Rh1 Ta2 V3 (R-3m, rhombohedral) by AM05 => volume 15 A^3/atom
In3Ga2AsSb4 (Imm2) by GGA-PBEsol => volume 31 A^3/atom
Ru (Pm-3n, cubic) by PET-OMat-S (machine-learned potential) => volume 14 A^3/atom [lab value: Ru (P63/mmc): volume 13.55 Å³/atom (diffraction)]
B2 Co3 In2 (Cmmm, orthorhombic) by HISS (remark: doubtful) => volume 13 A^3/atom
VPb (P213) by LDA => volume 18 A^3/atom
AuZn5 (F-43m) by AM05 => volume 14 A^3/atom
ordered AuAl0.5In0.5O2 (R-3m, rhombohedral) by HISS => volume 13 A^3/atom
ordered Zn0.5Cd0.5Te (P-4m2, tetragonal), -1.5% uniaxial deformation along [110] by PET-OMat-S (machine-learned potential) => volume 33 A^3/atom
Cs4Ca4AsPSb2 (Aem2), at 3 GPa by r²SCAN => volume 36 A^3/atom
Ga2 La1 Sb1 (P4/mmm, tetragonal) by TM => volume 23 A^3/atom
Co3 W1 (P-6m2, hexagonal) by r²SCAN (remark: doubtful) => volume 12 A^3/atom [lab value: Co3 W1 (P63/mmc): volume 11.69 Å³/atom (diffraction)]
As1 Cl5 (C2/m, monoclinic), at a pressure of 1 GPa by r2SCAN+D3(BJ) => volume 25 A^3/atom
As2 S1 Te2 (R-3m, rhombohedral) by r2SCAN+rVV10 => volume 26 A^3/atom
Ga2 S1 Ti6 (Fm-3m, cubic) by HSE06 => volume 17 A^3/atom
C1 Si1 Sn3 (Ima2, orthorhombic) by r²SCAN => volume 21 A^3/atom
Lu2WMo (P4mm) by MACE-MPA-0 (machine-learned potential) => volume 21 A^3/atom
Zr3AlN (Cmcm), +3% uniaxial strain along [010] by PET-OMAD-S (machine-learned potential) => volume 17 A^3/atom
Ag1 Cu2 Se4 Ti1 (I-42m, tetragonal) by r²SCAN => volume 23 A^3/atom
Nb3 W3 Zr2 (Immm, orthorhombic) by HSE06 => volume 18 A^3/atom
Bi2 Te3 (C2/m, monoclinic), at a pressure of 2 GPa by GFN1-xTB (tight binding) => volume 27 A^3/atom [lab value: Bi2 Te3 (R-3m) at ambient pressure: volume 33.87 Å³/atom (diffraction)]
Cu3 Ni3 V2 (Pmmm, orthorhombic) by GGA-PBEsol => volume 12 A^3/atom
ordered PbS0.75Te0.25 (C2/m, monoclinic), -0.75% uniaxial deformation along [100] by CHGNet 0.3.0 (machine-learned potential) => volume 29 A^3/atom
Ag2 Co2 In3 Sb3 (P3m1, trigonal), -3.6% uniaxial deformation along [1-100] by r²SCAN => volume 21 A^3/atom
Sc2Rh4SnGe (P4/nmm) by GGA-PBEsol => volume 15 A^3/atom
ordered MnRu2Si0.5Ge0.5 (P4/mmm, tetragonal) by HSE06 => volume 13 A^3/atom
Ta3V3N10 (Amm2), -0.5% biaxial strain in the (001) plane by PET-OMAD-S (machine-learned potential) => volume 12 A^3/atom
Y6C2N (C2/m) by PET-OMat-S (machine-learned potential) => volume 22 A^3/atom
As2 Ba2 Mn1 N1 Ni1 (P1, triclinic), ++− spin pattern by r²SCAN (remark: doubtful) => volume 22 A^3/atom
Nb1 Pt4 Se8 Te2 (P3m1, trigonal), at a pressure of 1 GPa by r2SCAN+D3(BJ) => volume 22 A^3/atom
F5 Na1 (I4_1/amd, tetragonal), at a pressure of 5 GPa by MACE-MPA-0 (machine-learned potential) => volume 13 A^3/atom
CdPb3SSe3 (Immm), Imm2 order with 42% unlike pairs by SevenNet-l3i5 (machine-learned potential) => volume 28 A^3/atom
Cu3 In2 Sn3 (R-3m, rhombohedral) by WC => volume 20 A^3/atom